Simulation summary

## hexagonal perovskite Ba₅Nb₄O₁₅
r²SCANh results
lattice parameter along the a axis: 5.797 Å
unit-cell parameter c: 11.797 Å
experimental value: a = 5.788, c = 11.778 Å (5H)

## ZrSiS in P4/nmm
PBE+D3 results
remark: the same as without the splitting, since it is a metal in PBE+D3
maximum phonon frequency at Γ with the non-analytical term correction: 366 cm⁻¹

## Ba₂EuSbO₆ in Fm-3m, No. 225
PBE+D3 results
net magnetic moment μ: 0.60 Bohr magnetons per atom

## rock-salt CaO in Fm-3m
RPBE results
formation energy from the elements: -2.76 eV atom⁻¹
experimental value: formation enthalpy = -635.1 kJ/mol (cubic, 298 K)

## Cr₂₃C₆ (chromium carbide) in Fm-3m, No. 225
DFT (LDA) results
formation energy from the elements: -0.15 eV atom⁻¹
experimental value: formation enthalpy = -0.1036 eV/atom (298 K, adiabatic oxygen combustion calorimetry)

## cubic BaF₂ in Fm-3m, No. 225
r²SCANh results
effective isotropic shear modulus μ: 26.0 GPa
polycrystalline Young's modulus E: 68.4 GPa
isotropic Poisson's ratio: 0.316
elastic constant C11: 95.4 GPa
elastic constant C12: 45.1 GPa
elastic constant C13: 45.1 GPa
experimental value: shear modulus = 25.1 GPa (frankdicksonite, 298 K), Young's modulus = 65 GPa, Poisson's ratio = 0.31 (fluorite), C11 = 90.7 GPa (293 K), C12 = 41.57 GPa (single crystal, 298 K)

## Heusler Ni₂NbSn
RPBE results
sound velocity, longitudinal: 4.79 km s⁻¹
transverse speed of sound: 1.94 km s⁻¹
Debye temperature θD: 251 K
experimental value: Debye temperature = 206 K (calorimetric, low-temperature specific heat)

## CsYCdSe₃ (cesium yttrium cadmium selenide) in Cmcm, No. 63, on the r2SCAN+rVV10 structure
an optimally tuned hybrid with spin-orbit coupling results
calculated band-gap energy: 3.77 eV
experimental value: optical gap = 2.54 eV (for light along the 11.1 Å axis, at an unstated temperature, by optical absorption, on a single crystal)

## LaB₆ (lanthanum boride) in Pm-3m, No. 221
SCAN results
bulk modulus K: 182 GPa
experimental value: bulk modulus = 163.2 GPa (single crystal, 300 K, derived from measured elastic constants, sound velocity)

## Mn₃Al₂Si₃O₁₂ in Ia-3d, No. 230
r²SCAN0 results
volume: 9.6 Å³/atom
experimental value: volume = 9.78 Å³/atom (205 K, diffraction)

## monoclinic CrS
PBE+D3 results
remark: D3 may have made this false
volume: 15.9 Å³/atom
experimental value: CrS (P63/mmc): volume = 14.81 Å³/atom (diffraction)

## Be₂SiO₄ in R-3, No. 148
revPBE results
volume: 9.2 Å³/atom
experimental value: volume = 8.85 Å³/atom (diffraction)

## MAX-phase Ti₂GaN
DFT-r2SCAN results
bulk modulus K: 171 GPa
experimental value: bulk modulus = 189 GPa (powder, synchrotron XRD in a diamond anvil cell to 50 GPa)

## iridarsenite (IrAs₂)
DFT-PBE results
lattice parameter along the a axis: 6.137 Å
cell length b: 6.145 Å
unit-cell parameter c: 6.240 Å
lattice parameter β: 112.99 deg
experimental value: a = 6.055, b = 6.072, c = 6.159 Å (powder, on the paper's own axes)

## pyrite FeS₂ in Pa-3, No. 205
r²SCAN+D3 results
bulk modulus K: 162 GPa
experimental value: bulk modulus = 147.4 GPa (pyrite, isotropic polycrystalline average)

## RbClO₃ in R3m, No. 160
AM05 results
remark: it relaxed far from the starting structure
volume: 19.9 Å³/atom
experimental value: volume = 17.51 Å³/atom (diffraction)

## chalcopyrite AgAlTe₂, on the r2SCAN+rVV10 structure
G0W0@r²SCAN results
calculated minimum direct band gap: 2.31 eV
experimental value: band gap = 2.35 eV

## CrC₆O₆ in Pnma, No. 62
HSE06+D3 results
remark: D3 may have made this false
lattice parameter along the a axis: 11.561 Å
cell length b: 10.923 Å
unit-cell parameter c: 6.217 Å
experimental value: a = 11.474, b = 10.894, c = 6.189 Å (11 K, diffraction, on the paper's own axes)

## L12 ScRh₃
DFT-HSE06 results
formation energy from the elements: -0.76 eV atom⁻¹
experimental value: formation enthalpy = -207 kJ/mol, or -0.536 eV per atom (give or take 0.015, by direct synthesis calorimetry)

## hcp Gd in P63/mmc
revPBE results
volume: 34.9 Å³/atom
experimental value: volume = 33.10 Å³/atom (diffraction)

## CeN (cerium nitride) in Fm-3m, No. 225
r²SCAN+D4 results
formation energy from the elements: -1.76 eV atom⁻¹
experimental value: formation enthalpy = -78 kcal/mol (298 K)

## CrP4 in C2/c
r²SCAN+rVV10 results
μ_spin(Cr): 1.42 μ_B

## EuMg₂Sb₂ (europium magnesium antimonide) in P-3m1, No. 164
r²SCAN+rVV10 results
remark: in its own antiferromagnetic order
net magnetic moment μ: 0.00 Bohr magnetons per atom
experimental value: saturation moment per atom = 1.4 μB (trigonal CaAl2Si2-type, single crystal, in a saturating field, 1.8 K, isothermal magnetization up to 5.5 T)

## cubic ZrO2 in Fm-3m
r²SCANh results
calculated band-gap energy: 4.79 eV
experimental value: band gap = 5.8 eV (cubic fluorite, indirect)